Calculated properties

PbGe2Cl6 in No. 12
functional: HSE03
theoretical band gap: 3.58 eV

3C-SiC, -1% biaxial strain in the (111) plane
functional: DFT (PBEsol)
lattice constant a: 4.330 Å
density: 3.280 g/cm³
mean distance to the nearest neighbour: 1.872 Å
shortest distance from C to its first shell of neighbours: 1.872 Å
longest distance from C to its first shell of neighbours: 1.884 Å
strain normal to the (111) plane: 0.222 %
experimental value: unstrained SiC (cubic, F-43m): density = 3.2 g/cm³ (298 K); unstrained SiC (zincblende, F-43m): a = 4.37 Å

ordered In0.5Ga0.5N in No. 26
functional: r2SCAN meta-GGA
volume: 13.4 Å³ per atom

SnSe in No. 87, +0.8% biaxial strain in the (001) plane
functional: r2SCAN meta-GGA
mean electron effective mass: 0.50 electron masses

Y2Zr6SO in No. 225
functional: TM
density of states within about 0.2 eV of the Fermi level: 0.654 states/eV per atom

C4H5N2O3P in P21/c, at 4 GPa
functional: r2SCAN meta-GGA
mean electron effective mass: 2.03 electron masses

Mn2CuGaN in No. 123
functional: DFT (PBEsol)
remark: not the ground state
net magnetic moment: 0.68 μB per atom

ordered Cs0.5Rb0.5LaO2 in No. 187
functional: r2SCAN meta-GGA
volume: 20.4 Å³ per atom

Sc2Bi4O9 in No. 12
functional: HSE06 hybrid DFT
theoretical smallest direct gap: 2.298 eV

CO2 in No. 136
functional: HSE06+D3
mean electron effective mass: 0.71 electron masses

Cu3N in No. 221
functional: PBEsol+U
volume: 13.8 Å³ per atom
experimental value: volume = 13.87 Å³/atom (diffraction)

Cr3Te2Se2 in C2/m, spins alternating (010) planes
functional: HSEsol
largest spin moment on one atom: 3.561 μB